{"formula": "Sr7CaAs4", "sg": "C2/m", "xc": "DFT (r2SCAN)", "calculated band gap [eV]": 0.0}
{"formula": "orthorhombic Hf5Al", "sg": "Cmmm, no. 65", "xc": "HISS", "lowest optical phonon at the zone centre (negative if imaginary) [cm⁻¹]": 102.3}
{"formula": "InGaAl2N4", "sg": "C2/m", "case": "at 8 GPa", "xc": "hybrid DFT (HSE06)", "calculated band gap [eV]": 3.7}
{"formula": "orthorhombic HfNb", "sg": "Cmmm, no. 65", "measured": "HfNb (phase not stated): band gap = 0 eV (a metal, no gap)", "xc": "hybrid DFT (HSE06)", "calculated band gap [eV]": 0.0}
{"formula": "LaCuSi", "sg": "P63/mmc", "xc": "HISS", "calculated band gap [eV]": 0.0}
{"formula": "base-centered orthorhombic (BCO) NiTi", "case": "-1.5% biaxial strain in the (001) plane, other dimensions held", "xc": "hybrid DFT (HSE06)", "density of states within about 0.2 eV of the Fermi level [states/eV per atom]": 0.246, "mean Fermi velocity [10⁵ m/s]": 4.102, "energy relative to the unstrained cell [meV/atom]": 6.826, "mean in-plane stress, positive in tension [GPa]": -5.804}
{"formula": "orthorhombic PdP2O6", "sg": "Pmna, no. 53", "case": "+3% uniaxial strain along [100]", "xc": "DFT (r2SCAN)", "energy relative to the unstrained cell [meV/atom]": 4.476, "uniaxial stress, positive in tension [GPa]": 3.667}
{"formula": "BaCa5Sr3Mg3", "sg": "Cmm2", "xc": "PET-MAD-S 1.6 (machine-learned potential)", "energy of formation [eV per atom]": 0.0}
{"formula": "monoclinic Zn2HgAsI3", "sg": "Pm, no. 6", "xc": "DFT (LDA)", "remark": "without LO-TO splitting", "top optical phonon [cm⁻¹]": 272}
{"formula": "trigonal TaV2SiC4", "sg": "P3m1, no. 156", "xc": "rSCAN", "remark": "doubtful: it includes the strain energy of another functional's geometry", "energy of formation [eV per atom]": 0.0}
{"formula": "hexagonal TaNi2", "sg": "P6/mmm, no. 191", "measured": "TaNi2 (I4/mmm): volume = 13.11 Å³/atom (diffraction)", "xc": "MACE-MPA-0 (machine-learned potential)", "volume [Å³ per atom]": 13}
{"formula": "tetragonal Cs2RbTlCl4", "sg": "I4/mmm, no. 139", "case": "+1% uniaxial strain along [001]", "xc": "hybrid DFT (HSE06)", "mean transverse strain [%]": -0.149}
{"formula": "tetragonal HgCu4", "sg": "I4/m, no. 87", "case": "-1% uniaxial strain along [110]", "xc": "DFT (PBEsol)", "density of states within about 0.2 eV of the Fermi level [states/eV per atom]": 0.286, "energy relative to the unstrained cell [meV/atom]": 0.323, "uniaxial stress, positive in tension [GPa]": -0.634}
{"formula": "Hf4PtCu", "sg": "P4/mmm", "xc": "LAK", "volume [Å³ per atom]": 20}
{"formula": "AlGa3N3As", "sg": "Cm", "xc": "PET-OMat-S (machine-learned potential)", "highest zone-centre vibration of the computed cell [cm⁻¹]": 607.8, "energy of mixing from Ga4N3As and Al4N3As in the Cm structure [meV/atom]": -5.142}
{"formula": "tetragonal Ga2SbS4", "sg": "I4/m, no. 87", "case": "+2.4% biaxial strain in the (001) plane, other dimensions held", "xc": "DFT (r2SCAN)", "mean distance to the nearest neighbour [Å]": 2.367, "shortest distance from S to its first shell of neighbours [Å]": 2.298, "longest distance from S to its first shell of neighbours [Å]": 2.298}
{"formula": "monoclinic Pb9Te2Se", "sg": "C2/m, no. 12", "xc": "hybrid DFT (HSE06)", "calculated band gap [eV]": 0.0}
{"formula": "orthorhombic ordered In2Si0.5Ge0.5STe2", "sg": "Amm2, no. 38", "xc": "PET-OMAD-S (machine-learned potential)", "highest zone-centre vibration of the computed cell [cm⁻¹]": 245.2}
{"formula": "trigonal HfV2SiC4", "sg": "P3m1, no. 156", "xc": "r2SCAN+rVV10", "energy of formation [eV per atom]": -0.1}
{"formula": "trigonal RbScMgBr6", "sg": "P312, no. 149", "xc": "DFT (r2SCAN)", "remark": "doubtful", "mean electron mass [electron masses]": 3.43}
{"formula": "tetragonal Al2TeSe4", "sg": "I4/m, no. 87", "case": "-3% uniaxial strain along [110]", "xc": "PET-OMAD-S (machine-learned potential)", "energy relative to the unstrained cell [meV/atom]": 2.908, "uniaxial stress, positive in tension [GPa]": -1.286}
{"formula": "cubic Ni7Zn", "sg": "Fm-3m, no. 225", "xc": "DFT (PBEsol)", "net moment [μB per atom]": 0.4}
{"formula": "MgHgO2", "sg": "R-3m", "case": "at 8 GPa", "xc": "AM05", "calculated smallest direct gap [eV]": 2.261}
{"formula": "Sr2CaAl", "sg": "P4/mmm", "xc": "DFT (PBEsol)", "bulk modulus [GPa]": 21}
{"formula": "monoclinic LiCuGa2Se2S2", "sg": "C2, no. 5", "case": "+2.4% biaxial strain in the (010) plane", "xc": "DD-RSH-CAM", "calculated band gap [eV]": 3.1}
{"formula": "tetragonal AgPN2", "sg": "I-42d, no. 122", "xc": "DFT (r2SCAN)", "remark": "without LO-TO splitting", "top optical phonon [cm⁻¹]": 1099}
{"formula": "GdScO3", "sg": "Pnma", "case": "-3% uniaxial strain along [001]", "xc": "HISS", "largest spin moment on one atom [μB]": 6.921, "energy relative to the unstrained cell [meV/atom]": 8.352, "uniaxial stress, positive in tension [GPa]": -6.960}
{"formula": "tetragonal ordered Hg0.5Mg0.5C2N2S2", "sg": "I-4, no. 82", "xc": "hybrid DFT (HSE06)", "remark": "doubtful: it includes the strain energy of another functional's geometry", "energy of formation [eV per atom]": 0.0}
{"formula": "tetragonal Nb2IrCu", "sg": "P4/mmm, no. 123", "xc": "DFT (PBEsol)", "calculated band gap [eV]": 0.0}
{"formula": "tetragonal ordered Cd0.2Hg0.4Zn0.4Se", "sg": "I-4m2, no. 119", "case": "+2% biaxial strain in the (001) plane, other dimensions held", "xc": "PET-OMat-S (machine-learned potential)", "lowest optical phonon at the zone centre (negative if imaginary) [cm⁻¹]": 23.96}
{"formula": "CuAg2C3N3S3", "sg": "Cm", "xc": "HSE03", "bulk modulus [GPa]": 29}
{"formula": "orthorhombic palladium diarsenide", "sg": "Pnnm, no. 58", "measured": "PdAs2 (Pa-3): volume = 17.87 Å³/atom (diffraction)", "xc": "DFT (r2SCAN)", "volume [Å³ per atom]": 19}